DFT results

r²SCAN run on TlTi3 (No. 221), no spin finished: volume = 18 Å³/atom
r²SCANh run on MgHgO2 (R-3m) finished: volume = 13 Å³/atom
r²SCAN+rVV10 run on IrSrP (No. 187) finished: magnetic moment = 0.0 μB/atom
r²SCAN+U+rVV10 run on PbMnO4B (No. 62) finished: magnetic moment = 0.6 μB/atom
r²SCAN run on NH4I7 (No. 160) finished: magnetic moment = 0.0 μB/atom
r²SCAN+U run on V2NaF6 (No. 149) finished: density = 3.71 g/cm³, energy above competing phases = 30 meV/atom
GGA-PBE run on Au4Ho (No. 11) finished: bulk modulus = 114 GPa
HSE06 run on SrLi2GeSe4 (No. 121) finished: theoretical band gap = 2.2 eV
r²SCAN+rVV10 run on nickel iodide (NiI2) (No. 62) finished: largest atomic moment = 1.37 μB, magnetisation = 0.00 T, lead of parallel spins over the best other order = -55 meV per magnetic atom [expt.: NiI2 (R-3m): ordered moment 1.6 μB (for Ni, 4.2 K, neutron diffraction)]
r²SCAN run on La4Mg4Pb5 (I4/mmm) finished: theoretical band gap = 0.0 eV
HSE06 run on MoIr2O6 (No. 149) finished: theoretical band gap = 1.4 eV
GGA-PBEsol run on Cr12LaB6 (No. 166) finished: magnetic moment = 0.0 μB/atom